Computed values

| crystal | space group | case | theory | remark | result | observed |
|---|---|---|---|---|---|---|
| LaMn2P4Ru2Y | C222 | - | HISS | - | calculated band-gap energy 0.00 eV | - |
| CaPbScIn | F-43m | - | SOGGA | - | B0 51 GPa | - |
| Ca2O3Sr | P-3m1 | at 4 gigapascals | SOGGA11 | - | mean atomic volume 15.0 Å³ per atom | - |
| germanium monoxide | Imm2 | at 4 gigapascals | optPBE-vdW | - | min. optical phonon freq. at Γ (imag. as negative) 121.1 cm-1 | - |
| aluminum monoxycarbide | P-4m2 | under biaxial strain of -2% in the (001) plane | r²SCAN | without LO-TO splitting | highest optical phonon frequency at Γ 835 cm-1 | - |
| AgI6LiPb2 | R3 | - | MACE-MPA-0 (machine-learned potential) | - | isotropic shear modulus μ (Hill approximation) 2.26 GPa; Young's modulus (Voigt–Reuss–Hill average) 6.49 GPa; second-order elastic constant C11 23.09 GPa; second-order elastic constant C12 15.35 GPa; second-order elastic constant C13 13.61 GPa; second-order elastic constant C33 22.15 GPa | - |
| Mg2Zn2STe2Se | Pm | - | GGA-PBEsol | - | B0 50 GPa | - |
| ZrVS4 | P2/m | - | DFT-LDA | - | density of states within about 0.2 eV of the Fermi energy 0.634 states/eV per atom; spin polarization near EF 78.29 %; largest local magnetic moment (spin contribution) 0.934 μ_B | - |
| AgRh3 | Cmmm | - | GGA-PBEsol | - | density of states within about 0.2 eV of the Fermi energy 1.718 states/eV per atom; mean Fermi speed 3.016 10⁵ m/s; isotropically averaged Drude plasma energy 6.422 eV; ⟨ρλ⟩ (orientational average) 4.888 10⁻¹⁶ Ω m² | - |
| iron trigallide | P42/mnm | - | GGA-PBEsol | - | mean atomic volume 15.4 Å³ per atom | volume = 16.07 Å³/atom (diffraction) |
| AlCTaZr | Cm | - | GGA-PBEsol | - | B0 165 GPa | - |
| Li2MgRb2Se4Zn | C222 | - | optB86b-vdW | - | enthalpy of mixing ΔH_mix from the I-4m2 end members RbLiZnSe2 and RbLiMgSe2 3.541 meV/atom | - |
| L12 Mn3Pt | Pm-3m | - | r2SCAN+SOC | - | magnetic moment per atom 3.08 μB per atom | - |
| CdGeLi2Se2Te2 | Fmm2 | under biaxial strain of +1% in the (010) plane | PET-OMat-S+D3(BJ) (machine-learned potential) | without LO-TO splitting | highest optical phonon frequency at Γ 400 cm-1 | - |
| Mg2Zn2S3Se | P3m1 | +2% uniaxial strain along [11-20], other dimensions held | GGA-PBEsol | - | strain energy 2.523 meV/atom; uniaxial stress (tension positive) 1.838 GPa | - |
| HfS2Se2W | C2/m | - | r2SCAN+rVV10 | - | W-site bond length averaged over the 6 nearest neighbours 2.523 Å | - |
| GaLi2Mg2O6Tl | C2 | under biaxial strain of -0.75% in the (001) plane | r²SCAN | - | strain energy 1.077 meV/atom; ⟨σ∥⟩ (tension positive) -2.351 GPa | - |
| Co6TaW | P4/mmm | - | GGA-PBEsol | - | density of states within about 0.2 eV of the Fermi energy 0.919 states/eV per atom; isotropic shear modulus μ (Hill approximation) 164.5 GPa; Young's modulus (Voigt–Reuss–Hill average) 415.2 GPa; second-order elastic constant C11 452.8 GPa; second-order elastic constant C12 209.2 GPa; second-order elastic constant C13 209.8 GPa | - |
| I6LuSb | C2 | under biaxial strain of -1% in the (001) plane | r2SCAN+D3(BJ) | - | a-axis lattice constant 7.379 Å; unit-cell parameter b 12.78 Å; c-axis length 7.415 Å; density 5.324 g/cm3; average distance from each atom to its closest neighbor 2.974 Å; minimum first-shell coordination distance d_min of Lu 2.967 Å | - |
| Ga2In2Y | I4/mmm | - | GGA-PBEsol | - | density 6.543 g/cm3; average distance from each atom to its closest neighbor 2.840 Å; a-axis lattice constant 4.761 Å; c-axis length 10.26 Å; In-site bond length averaged over the 5 nearest neighbours 2.677 Å | - |
| Pd9InSb2 | P-3m1 | on the lattice of Ni9InSb2 | HSE | - | density of states within about 0.4 eV of the Fermi energy 0.167 states/eV per atom | - |
| BaGa2Ge2Sr | P4mm | - | GGA-PBEsol | - | ΔEf -0.43 eV atom⁻¹ | - |
| Al6As5Sb | P-4m2 | at 3 gigapascals | r2SCANh | - | calculated direct gap Eg,dir 1.819 eV | - |
| Sb3Se2 | R-3m | under biaxial strain of -3.6% in the (0001) plane | SevenNet-l3i5 (machine-learned potential) | - | strain energy 14.75 meV/atom; ⟨σ∥⟩ (tension positive) -2.317 GPa | - |